First-principles data

Q: What does HSE give for ordered W0.5Mo0.5N (P3m1)?
A: The average volume per atom is 11.5 A^3/atom.

Task: estimate the DFT-LDA result for Nb3In (P4/mmm).
Answer: average volume per atom 18.0 A^3/atom
In the lab, Nb3In (Pm-3n) shows a volume of 18.64 Å³/atom (diffraction).